First-principles data

Q: What does CHGNet 0.3.0+D3(BJ) (machine-learned potential) give for strontium hafnate (space group P4/mbm) (uniaxial strain ∥ [110]: +1.5%)?
A: The volume is 13.8 Å³ per atom.

Q: What does r2SCAN give for rock-salt rubidium iodide (under 0.5 GPa pressure)?
A: The melting point is 969.7 K.
When RbI (Fm-3m) at ambient pressure is measured, the melting point is 642 °C (phase diagram study).

Q: What does LDA give for InGaP2 (space group Pmn21) (+2% uniaxial strain along [100])?
A: The electron effective mass is 0.07 electron masses.
In the lab, InGaP2 (alloy, F-43m) shows an electron mass of 0.092 m_e (film, optically detected cyclotron resonance).

Task: estimate the PBE result for elpasolite (dipotassium sodium hexafluoroaluminate) ((111) in-plane biaxial strain of +0.75%).
Answer: lattice constant a 8.286 Å, density 2.828 g/cm³, mean distance to the nearest neighbour 2.102 Å, shortest distance from F to its first shell of neighbours 1.841 Å, longest distance from F to its first shell of neighbours 1.841 Å and strain normal to the (111) plane -0.522 %
As measured, unstrained K2NaAlF6 (Fm-3m) has a = 8.118 Å (295 K, powder X-ray diffraction). As measured, unstrained K2NaAlF6 (elpasolite, Fm-3m) has a density of 2.99 g/cm³ (measured specific gravity).

Q: What does PBE give for SiTeO4 (space group Cmmm)?
A: The hole mass (harmonic mean over directions) is 0.500 m_e, the shear modulus (Hill average) is 86.18 GPa, the Young's modulus (Hill average) is 224.6 GPa, the Poisson's ratio (Hill average) is 0.303, the longitudinal speed of sound in a polycrystal is 7.511 km/s and the transverse speed of sound in a polycrystal is 3.992 km/s.

Q: What does PBE give for CdSeSn4Te4 (space group Fmm2) (at the lattice parameters of PbSn4SeTe4)?
A: The mean distance to the nearest neighbour is 3.019 Å and the mean distance from the Cd site to its 6 nearest neighbours is 3.204 Å.

Q: What does PW91 give for B2CS (space group R3m) (at 4.5 GPa)?
A: The volume is 8.9 Å³ per atom.

Q: What does PBE give for KLaO6Ti2 (space group Pmm2)?
A: The lattice constant a is 3.926 Å, the lattice constant b is 7.856 Å, the lattice constant c is 4.002 Å, the density is 4.974 g/cm³ and the mean distance to the nearest neighbour is 2.066 Å.

Task: estimate the PBE+U result for Mn2CrAs2O9 (space group Iba2).
Answer: lattice constant a 9.265 Å, lattice constant b 9.274 Å and lattice constant c 10.23 Å

Task: estimate the MACE-MPA-0 (machine-learned potential) result for B4Fe2Mo (space group Immm) (uniaxial strain ∥ [001]: +1.5%).
Answer: energy relative to the unstrained cell 2.586 meV/atom and uniaxial stress, positive in tension 6.550 GPa

Q: What does r2SCAN give for ordered Ta0.25Nb0.75N (space group R-3m)?
A: The density of states within about 0.2 eV of the Fermi level is 0.438 states/eV per atom.

Q: What does r2SCAN give for ordered PbZr0.5Ti0.5O3 (space group P4mm)?
A: The computed band gap is 2.15 eV.